DFT results

formula & symmetry & case & expt. & theory & result \\
\hline
CdZnSn2Bi4 & I-4 & at 4.5 GPa & - & r²SCAN & a-axis length 6.415 Å; unit-cell parameter c 12.89 Å; mass density 7.833 g/cm3; ⟨d$_{NN}$⟩ 2.713 Å; mean Bi-site bond distance (CN = 4) 2.785 Å \\
tetragonal AgSrSCl & No. 129 & uniaxially strained by -1.2% along [001] & - & r²SCAN & a-axis length 4.458 Å; unit-cell parameter c 9.245 Å; mass density 4.753 g/cm3; ⟨d$_{NN}$⟩ 2.793 Å; smallest first-neighbour distance of sulfur 2.695 Å; distance from S to its farthest first-shell neighbor 2.695 Å \\
InP & - & - & a = 5.87 Å (cubic, single crystal), density = 4.79 g/cm³ (cubic) & r²SCAN & a-axis length 5.907 Å; mass density 4.699 g/cm3; ⟨d$_{NN}$⟩ 2.558 Å; smallest first-neighbour distance of indium 2.558 Å; distance from In to its farthest first-shell neighbor 2.558 Å \\
CoPt2Al4 & R-3m & -1.2% biaxial strain in the (0001) plane & - & r²SCAN & a-axis length 4.119 Å; unit-cell parameter c 20.50 Å; mass density 9.209 g/cm3; ⟨d$_{NN}$⟩ 2.520 Å; smallest first-neighbour distance of cobalt 2.539 Å; distance from Co to its farthest first-shell neighbor 2.906 Å \\
trigonal Al$_{3}$Pt$_{2}$ & No. 164 & - & a = 4.207, c = 5.173 Å (Ni2Al3 type, powder XRD with LaB6 standard); Al3Pt2 (phase not stated): density = 9.862 g/cm³ (phase stable below 1794 K, X-ray) & r²SCAN & a-axis length 4.209 Å; unit-cell parameter c 5.195 Å; mass density 9.816 g/cm3; ⟨d$_{NN}$⟩ 2.514 Å \\
AgAlS2 & Pna21 & at 2 GPa & AgAlS2 (chalcopyrite, I-42d) at ambient pressure: density = 3.94 g/cm³ & r²SCAN & a-axis length 6.520 Å; unit-cell edge length b 7.934 Å; unit-cell parameter c 6.414 Å; mass density 3.983 g/cm3; ⟨d$_{NN}$⟩ 2.305 Å; smallest first-neighbour distance of sulfur 2.235 Å \\
tetragonal ZnMgSr & No. 129 & - & - & r²SCAN & a-axis length 4.589 Å; unit-cell parameter c 7.999 Å; mass density 3.496 g/cm3; ⟨d$_{NN}$⟩ 3.049 Å \\
tetragonal CdCa$_{4}$Ba & No. 123 & - & - & r²SCAN & a-axis length 3.988 Å; unit-cell parameter c 15.52 Å; mass density 2.758 g/cm3; ⟨d$_{NN}$⟩ 3.647 Å; smallest first-neighbour distance of cadmium 3.337 Å; distance from Cd to its farthest first-shell neighbor 3.337 Å \\
Pb3S2I2 & C2/m & - & - & r²SCAN & a-axis length 13.98 Å; unit-cell edge length b 4.291 Å; unit-cell parameter c 8.453 Å; mass density 6.236 g/cm3; ⟨d$_{NN}$⟩ 2.919 Å; lattice parameter β (conventional cell) 99.40 ° \\
LuCoIrGe2 & I-4m2 & -0.75% biaxial strain in the (001) plane & - & r²SCAN & a-axis length 3.962 Å; unit-cell parameter c 10.23 Å; mass density 11.82 g/cm3; ⟨d$_{NN}$⟩ 2.517 Å; smallest first-neighbour distance of cobalt 2.381 Å; distance from Co to its farthest first-shell neighbor 2.381 Å \\
orthorhombic Si$_{4}$GeSn$_{3}$ & No. 25 & biaxial ε$_{∥}$ = +0.8%, (010) plane & - & r²SCAN & a-axis length 4.203 Å; unit-cell edge length b 8.218 Å; unit-cell parameter c 5.977 Å; mass density 4.352 g/cm3; ⟨d$_{NN}$⟩ 2.499 Å; smallest first-neighbour distance of silicon 2.426 Å \\
orthorhombic BiSbS$_{2}$F$_{2}$ & No. 31 & - & - & r²SCAN+D3(BJ) & a-axis length 3.847 Å; unit-cell edge length b 6.759 Å; unit-cell parameter c 8.625 Å; mass density 6.410 g/cm3; ⟨d$_{NN}$⟩ 2.430 Å \\
HgAlSCl & P3m1 & - & - & HSE06+D3 & a-axis length 3.617 Å; unit-cell parameter c 9.721 Å; mass density 4.449 g/cm3; ⟨d$_{NN}$⟩ 2.515 Å \\
Sn3GeS2Se6 & P3m1 & +0.8% biaxial strain in the (0001) plane & - & r²SCAN+D3(BJ) & a-axis length 3.758 Å; unit-cell parameter c 24.37 Å; mass density 5.386 g/cm3; ⟨d$_{NN}$⟩ 2.641 Å; smallest first-neighbour distance of germanium 2.608 Å; distance from Ge to its farthest first-shell neighbor 2.610 Å \\
rhombohedral PbGa$_{2}$Br$_{6}$ & No. 146 & biaxial ε$_{∥}$ = -1.5%, (0001) plane & - & HSE06+D3 & a-axis length 6.892 Å; unit-cell parameter c 22.84 Å; mass density 4.380 g/cm3; ⟨d$_{NN}$⟩ 2.469 Å; smallest first-neighbour distance of lead 3.074 Å; distance from Pb to its farthest first-shell neighbor 3.077 Å \\
cubic InMn$_{3}$C & No. 221 & - & a = 3.997 Å (room-temperature powder XRD) & r²SCAN & a-axis length 4.072 Å; mass density 7.173 g/cm3; ⟨d$_{NN}$⟩ 2.205 Å; mean separation ⟨d⟩ between indium and its 12 closest neighbors 2.879 Å \\
Mg2CdZnO4 & P3m1 & - & - & r²SCAN & a-axis length 3.320 Å; unit-cell parameter c 10.78 Å; mass density 4.687 g/cm3; ⟨d$_{NN}$⟩ 1.989 Å \\
tetragonal Ni$_{8}$CrV & No. 83 & biaxial ε$_{∥}$ = +1.2%, (001) plane & - & r²SCAN & a-axis length 5.620 Å; unit-cell parameter c 3.395 Å; mass density 8.867 g/cm3; ⟨d$_{NN}$⟩ 2.447 Å; smallest first-neighbour distance of chromium 2.440 Å; distance from Cr to its farthest first-shell neighbor 2.508 Å \\
LaRhSn3 & I4mm & - & - & r²SCAN & a-axis length 4.783 Å; unit-cell parameter c 10.97 Å; mass density 7.916 g/cm3; ⟨d$_{NN}$⟩ 2.744 Å \\
A15-type V$_{3}$Ge & - & - & a = 4.769 Å (beta-W type (A15), X-ray diffraction) & PBEsol & a-axis length 4.705 Å; mass density 7.188 g/cm3; ⟨d$_{NN}$⟩ 2.422 Å; smallest first-neighbour distance of vanadium 2.353 Å; distance from V to its farthest first-shell neighbor 2.881 Å \\
orthorhombic AlInP$_{2}$ & No. 25 & - & - & r²SCAN & a-axis length 4.018 Å; unit-cell edge length b 4.018 Å; unit-cell parameter c 17.09 Å; mass density 3.679 g/cm3; ⟨d$_{NN}$⟩ 2.438 Å \\
YAlO3 & Imma & -2% uniaxial strain along [100] & unstrained YAlO3 (perovskite, Pnma): density = 5.35 g/cm³ (from unit-cell volume) & r²SCAN & a-axis length 5.099 Å; unit-cell edge length b 7.458 Å; unit-cell parameter c 5.259 Å; mass density 5.443 g/cm3; ⟨d$_{NN}$⟩ 1.950 Å; smallest first-neighbour distance of yttrium 2.233 Å \\
Mg2ZnO3 & I4/mmm & +2.4% uniaxial strain along [110] & - & r²SCAN & a-axis length 3.016 Å; unit-cell parameter c 12.58 Å; mass density 4.704 g/cm3; ⟨d$_{NN}$⟩ 2.088 Å; smallest first-neighbour distance of zinc 2.100 Å; distance from Zn to its farthest first-shell neighbor 2.164 Å \\
monoclinic HgCdMg$_{2}$Se$_{4}$ & No. 6 & biaxial ε$_{∥}$ = +0.5%, (100) plane & - & r²SCAN & a-axis length 7.310 Å; unit-cell edge length b 4.458 Å; unit-cell parameter c 7.412 Å; mass density 4.846 g/cm3; ⟨d$_{NN}$⟩ 2.599 Å; smallest first-neighbour distance of mercury 2.645 Å \\
trigonal In$_{4}$P$_{2}$AsSb & No. 156 & biaxial ε$_{∥}$ = -1%, (0001) plane & - & r²SCAN & a-axis length 4.272 Å; unit-cell parameter c 14.31 Å; mass density 5.272 g/cm3; ⟨d$_{NN}$⟩ 2.609 Å; smallest first-neighbour distance of antimony 2.734 Å; distance from Sb to its farthest first-shell neighbor 2.829 Å \\
monoclinic Mo$_{2}$SnS$_{5}$Se & No. 8 & - & - & r²SCAN+rVV10 & a-axis length 13.76 Å; unit-cell edge length b 3.342 Å; unit-cell parameter c 8.700 Å; mass density 4.878 g/cm3; ⟨d$_{NN}$⟩ 2.459 Å; lattice parameter β (conventional cell) 110.6 ° \\
tetragonal In$_{4}$As$_{2}$PSb & No. 82 & biaxial ε$_{∥}$ = -1%, (001) plane & - & r²SCAN & a-axis length 6.109 Å; unit-cell parameter c 12.46 Å; mass density 5.443 g/cm3; ⟨d$_{NN}$⟩ 2.623 Å; smallest first-neighbour distance of indium 2.581 Å; distance from In to its farthest first-shell neighbor 2.784 Å \\
orthorhombic SnGe$_{3}$Si$_{6}$ & No. 44 & - & - & r²SCAN & a-axis length 3.963 Å; unit-cell edge length b 3.964 Å; unit-cell parameter c 28.18 Å; mass density 3.790 g/cm3; ⟨d$_{NN}$⟩ 2.410 Å \\
tetragonal SnGe$_{4}$C & No. 119 & P = 3 GPa & - & r²SCAN & a-axis length 3.799 Å; unit-cell parameter c 16.55 Å; mass density 5.859 g/cm3; ⟨d$_{NN}$⟩ 2.296 Å; smallest first-neighbour distance of tin 2.530 Å; distance from Sn to its farthest first-shell neighbor 2.530 Å \\
hexagonal Zr$_{2}$Hf & No. 191 & - & - & r²SCAN & a-axis length 5.008 Å; unit-cell parameter c 3.127 Å; mass density 8.823 g/cm3; ⟨d$_{NN}$⟩ 2.970 Å; smallest first-neighbour distance of zirconium 2.892 Å; distance from Zr to its farthest first-shell neighbor 3.287 Å \\
InAl2N3 & Cmc21 & - & - & r²SCAN & a-axis length 9.760 Å; unit-cell edge length b 5.612 Å; unit-cell parameter c 5.199 Å; mass density 4.917 g/cm3; ⟨d$_{NN}$⟩ 1.935 Å \\
tetragonal Ag$_{2}$PdSc$_{3}$ & No. 123 & - & - & r²SCAN & a-axis length 3.365 Å; unit-cell parameter c 10.18 Å; mass density 6.586 g/cm3; ⟨d$_{NN}$⟩ 2.909 Å \\